Calculated properties

SnWMoSe6 in Cm, monoclinic; HISS; calculated energy gap: 0.7 eV
NbRuIr in P63/mmc; MS-PBEl; formation energy per atom: -0.4 eV/atom
ordered Sn0.5Ge0.5Se0.5Te0.5 in P21/m, monoclinic, +2% uniaxial strain along [010], other dimensions held; DFT (LDA) (remark: without LO-TO splitting); ω_max(Γ): 198 cm^-1
BaNbP2O8 in C2/m, monoclinic, +1.5% uniaxial strain along [100]; DFT-PBEsol; V/N: 15 Å³/atom
SrVAsO6 in P312; PBEsol+DMFT; largest paramagnetic-state d-shell local moment at long times: 0.026 μB; largest instantaneous d-shell moment m_inst: 1.429 μB
BaCaOTe in P63mc, hexagonal; BEEF-vdW; frequency of the lowest Γ-point optical mode (negative values denote imaginary frequencies): 45.31 cm^-1
Ga5NAs4 in I-4m2, tetragonal; MS-PBEl; V/N: 20 Å³/atom
Sc4TiO8 in C2/m, monoclinic, +1.5% biaxial strain in the (010) plane; DFT-r2SCAN; lattice parameter along the a axis: 12.14 Å; b: 3.087 Å; cell length c: 10.28 Å; crystal density: 3.650 g/cc; ⟨dNN⟩: 2.007 Å; min. O–1NN distance: 1.989 Å
zinc metasilicate ilmenite, -2.25% uniaxial strain along [1-100]; rigid-ion Morse (force field); V/N: 9 Å³/atom [measured: unstrained ZnSiO3 (C2/c): volume 11.05 Å³/atom (diffraction)]
Ga5N2As3 in R3m, rhombohedral; BEEF-vdW; formation energy per atom: -0.1 eV/atom
LaThN2I in P21/m, monoclinic; DFT-HSE06; calculated energy gap: 3.0 eV
Ga2AlBN4 in R3m, rhombohedral; DFT-r2SCAN (remark: without LO-TO splitting); ω_max(Γ): 1133 cm^-1